1. Hg3TeS2 in Imm2: r2SCAN+rVV10 energy of formation -0.17 eV/atom
2. B-type yttria: DFT-HSE06 theoretical band gap 5.60 eV; vs experiment: Y2O3 (Ia-3): optical gap 5.61 eV (polycrystal, Tauc analysis of the UV absorption edge)